formula & symmetry & case & method & cell volume per atom [A^3/atom] & experiment \\
\hline
ZrIr2Co & P4/mmm & -3.6% biaxial strain in the (100) plane & DFT (LDA) & 13.6 & - \\
Ga2Al2N3Sb & Cm & - & PET-OMAD-S (machine-learned potential) & 16.2 & - \\
Cu₅NiAl₆ & #65 & - & DFT-PBEsol & 12.7 & - \\
Nb₈Mn & #139 & - & PET-OMat-S (machine-learned potential) & 17.5 & - \\
Cs₂SnIClBr₂ & #6 & - & r2SCAN+rVV10 & 44.4 & - \\
Nb₅Si₃ & #140 & -1.2% biaxial strain in the (110) plane & DFT-r2SCAN & 15.8 & unstrained Nb5Si3 (I4/mcm): volume = 15.91 Å³/atom (diffraction) \\
LaGaPBi & #20 & - & PET-MAD-S 1.6 (machine-learned potential) & 25.8 & - \\
CaCuO₂ & #65 & - & MACE-MPA-0 (machine-learned potential) & 12.1 & - \\